Computed values

With r2SCAN+rVV10, we obtain for gadolinium oxynitrate (GdO(NO3)) in #39 a hole effective mass along the b axis of 1.6 m0, a mh* along c of 4.2 m0 and an effective mass of holes in the a direction of 14 m0.
With DFT-r2SCAN, we obtain for the potassium sodium molybdenum oxide K3NaMo2O8 in #164 an effective mass of holes in the a–b plane of 4.3 m0 and a mh* along c of 16 m0.
With r2SCAN+rVV10, we obtain for the potassium praseodymium bromide K2PrBr5 in #62 an effective mass of holes in the a direction of 2.2 m0, a mh* along c of 14 m0 and a hole effective mass along the b axis of 19 m0.
With r2SCAN+rVV10, we obtain for Cs6ZnCl8 in R-3 an effective mass of holes in the a–b plane of 10 m0 and a mh* along c of 11 m0.
Calculations on C14H8S2 in #14 with r2SCAN+rVV10 yield a hole effective mass along the b axis of 3.0 m0, a hole mass 5° off the bc-plane normal of 14 m0 and an effective mass of holes at 5° to the c-axis of 49 m0.
Calculations on RbLiCo2Br8 in P-1 with r2SCAN+U+rVV10 yield a hole effective mass at 6° from the normal to the ab plane of 3.2 m0, a hole effective mass along a direction 6° from [110] of 5.9 m0 and a mh* along [1−10] of 8.7 m0.
Calculations on the yttrium nickel chromium oxide Y4NiCr3O12 in #2 with r2SCAN+U yield a hole effective mass at 4° from the normal to the ab plane of 2.3 m0, a hole mass mh at 11° off the b-axis of 5.2 m0 and a hole mass 10° off the bc-plane normal of 16 m0.
Calculations on KTlTcBr6 in P-31c with r2SCAN+rVV10 yield an effective mass of holes in the a–b plane of 0.73 m0 and a mh* along c of 1.1 m0.
Calculations on Pr4O4S3 in #38 with DFT-r2SCAN yield a hole effective mass along the b axis of 0.62 m0, a mh* along c of 3.1 m0 and an effective mass of holes in the a direction of 3.2 m0.
With DFT-r2SCAN, we obtain for potassium copper phosphate (KCuPO4) in #4 a hole effective mass along the b axis of 27 m0.
Calculations on RbAu(SeO4)2 in #12 with DFT-r2SCAN yield a hole effective mass along the b axis of 1.8 m0 and a hole mass 12° off the bc-plane normal of 32 m0.
Calculations on the cesium gadolinium zinc selenide CsGdZnSe3 in #63 with r2SCAN+rVV10 yield an effective mass of holes in the a direction of 0.30 m0, a mh* along c of 3.0 m0 and a hole effective mass along the b axis of 4.3 m0.
Calculations on La3ReO8 in Cmcm with DFT-r2SCAN yield a mh* along c of 3.8 m0, a hole effective mass along the b axis of 4.8 m0 and an effective mass of holes in the a direction of 5.0 m0.
With r2SCAN+rVV10, we obtain for Th2NBr3 in #12 a hole effective mass along the b axis of 5.0 m0, a hole mass 13° off the bc-plane normal of 22 m0 and an effective mass of holes at 13° to the c-axis of 32 m0.
Calculations on Na2Cr2AsSe6 in #12 with DFT-r2SCAN yield a hole effective mass along the b axis of 0.61 m0, a hole effective mass at 2° from the a axis of 0.81 m0 and a hole effective mass at 2° from the normal to the ab plane of 16 m0.
Calculations on the francium gadolinium mercury sulfide FrGdHgS3 in #63 with r2SCAN+rVV10 yield an effective mass of holes in the a direction of 0.70 m0, a mh* along c of 1.9 m0 and a hole effective mass along the b axis of 4.1 m0.
With r2SCAN+rVV10, we obtain for Sb3SeBr7 in #156 an effective mass of holes in the a–b plane of 2.0 m0 and a mh* along c of 8.4 m0.
Calculations on HgZn3(CO3)4 in #155 with DFT-r2SCAN yield an effective mass of holes in the a–b plane of 4.5 m0 and a mh* along c of 8.1 m0.
Calculations on the cesium rubidium palladium sulfide CsRbPdS2 in #44 with r2SCAN+rVV10 yield an effective mass of holes in the a direction of 1.0 m0, a hole effective mass along the b axis of 1.1 m0 and a mh* along c of 2.9 m0.
Calculations on C5H5NCl2 in P21/m with r2SCAN+rVV10 yield a hole effective mass along the b axis of 1.8 m0 and a hole effective mass at 5° from the a axis of 17 m0.
Calculations on Rb2PtI4 in I4/mmm with r2SCAN+rVV10 yield an effective mass of holes in the a–b plane of 4.6 m0 and a mh* along c of 1.4 m0.
Calculations on the barium silver fluoride BaAgF6 in #2 with DFT-r2SCAN yield a hole effective mass along a direction 9° from [011] of 14 m0 and a hole effective mass at 25° from the a axis of 25 m0.
With DFT-r2SCAN, we obtain for the potassium protactinium neptunium oxide K4PaNp3O12 in #12 a mh* along c of 17 m0.
With DFT-r2SCAN, we obtain for the cesium lanthanum gadolinium oxide Cs2LaGdO4 in #164 an effective mass of holes in the a–b plane of 12 m0.
Calculations on Tl2Cu2HfS4 in C2/m with DFT-r2SCAN yield a hole effective mass along the b axis of 0.48 m0, an effective mass of holes in the a direction of 1.7 m0 and an effective mass of holes along c* of 46 m0.
With r2SCAN+rVV10, we obtain for germanium monosulfide (GeS) in #160 an effective mass of holes in the a–b plane of 0.35 m0 and a mh* along c of 0.94 m0. In the lab, GeS (orthorhombic layered, Pnma) shows a hole mass of 1.59 m_e (along b, 77 K, ARPES) and a hole mass of 2.44 m_e (along c, 77 K, ARPES).
Calculations on the cesium thallium indium chloride CsTl2InCl4 in #10 with r2SCAN+rVV10 yield a hole effective mass along the b axis of 0.49 m0, a hole effective mass along a direction 14° from [10−1] of 0.50 m0 and a hole effective mass along a direction 14° from [101] of 0.54 m0.
Calculations on C18H20N2 in #14 with r2SCAN+rVV10 yield a hole effective mass at 10° from the normal to the ab plane of 3.3 m0, a hole effective mass along the b axis of 3.8 m0 and a hole effective mass at 10° from the a axis of 14 m0.
Calculations on the lithium hafnium vanadium selenide Li3HfV2Se6 in #12 with DFT-r2SCAN yield a hole effective mass along the b axis of 1.9 m0, a hole effective mass at 11° from the a axis of 2.4 m0 and a hole effective mass at 11° from the normal to the ab plane of 6.8 m0.
With DFT-r2SCAN, we obtain for Ca2RuO4 in Pbca a hole effective mass along the b axis of 1.7 m0 and an effective mass of holes in the a direction of 2.3 m0.
Calculations on the cesium zinc aluminum fluoride CsZnAlF6 in #74 with DFT-r2SCAN yield a hole effective mass along the b axis of 1.3 m0, an effective mass of holes in the a direction of 9.0 m0 and a mh* along c of 11 m0.
With DFT-r2SCAN, we obtain for LiH2C5O4 in #2 a hole mass 14° off the bc-plane normal of 4.2 m0, a hole effective mass along a direction 13° from [01−1] of 7.6 m0 and a hole effective mass along a direction 12° from [011] of 31 m0.